## Remeika phase Co4La3Sn13, neutral Sn-on-Co antisite defect (SnCo), 40-atom supercell, elemental reference states
GGA-PBEsol results
remark: doubtful
formation energy: 2.60 eV

## RbGeCl3 (rubidium germanium trichloride) (P2_1/m), (100) face, film thickness 16.4 Å
GGA-PBEsol results
mean nearest-neighbor separation: 2.519 angstrom
slab thickness between the outermost nuclei: 14.66 angstrom
min. internuclear distance: 2.310 angstrom

## PtS4Ti (P-3m1), In substitutional on Ti (InTi), 1 out of 4
r²SCAN+rVV10 results
density of states within about 0.4 eV of the Fermi energy: 0.163 states/eV per atom

## In3MgPt2 (R3m), Cu substitutional on Pt (CuPt) (next to 5 In and 3 Mg), 1 out of 8
GGA-PBE results
unit-cell edge length a: 4.536 angstrom
c-axis length: 22.26 angstrom
average of the 8 shortest interatomic distances from the doping site: 2.760 angstrom
relative variation of the volume per atom: -0.396 %

## In2Ga2AlP5 (Cm), neutral P vacancy (next to 1 Al and 3 In), 30-atom cell
GGA-PBEsol results
remark: doubtful
M_tot per cell: 0.000 μ_B
maximum local spin moment: 0.000 μ_B

## CNNbTi (R3m), neutral Ti-on-Nb antisite defect (TiNb), 28-atom supercell, elemental reference states
GGA-PBEsol results
formation energy: -0.99 eV

## Hf3Mo2N6Zr (R3), Nb substitutional on Zr (NbZr), 1 out of 4
r²SCAN results
substitutional energy: 0.27 eV

## Hg2STe(11-20) surface (R3m), film thickness 6.6 Å
r²SCAN results
VBM depth below vacuum: 5.42 eV

## Mo2NbSe8W (P-6m2), neutral W-on-Mo antisite defect (WMo), supercell size: 36 atoms
r²SCAN+rVV10 results
density of states within about 0.4 eV of the Fermi energy: 0.226 states/eV per atom

## YSc2N3 (P-3m1), neutral N vacancy (next to 6 Sc), 24-atom cell, from the pure elements
PET-OMat-S (machine-learned potential) results
formation energy: 3.40 eV

## orthorhombic GeS (Pnma), sheet, 2 layers
rev-vdW-DF2 results
remark: doubtful
harmonic mean of the directional hole effective masses: 1.451 m_e

## Au2S4W (P-42m)
HSE06@PBE results
calculated minimum direct band gap: 1.695 eV

## KTaO3 (potassium metatantalate) (C2/m)
GGA-PBEsol results
E_form: -2.71 eV per atom
lab value: KTaO3 (perovskite, Pm-3m): formation enthalpy = -1408 kJ/mol, or -2.919 eV/atom (powder, calorimetry)

## Zr6CN5 (P-3m1), neutral N vacancy (site 1 of 3), 36-atom cell, from the pure elements
MACE-MPA-0 (machine-learned potential) results
formation energy: 3.23 eV

## GeSi4Sn3 (P2)
LAK results
density of states within about 0.4 eV of the Fermi energy: 0.025 states/eV per atom

## S8Sn3Zr (R-3m), P substitutional on S (PS) (next to 3 Sn), 1 out of 16
GGA-PBE results
M_tot per cell: 0.991 μ_B
maximum local spin moment: 0.202 μ_B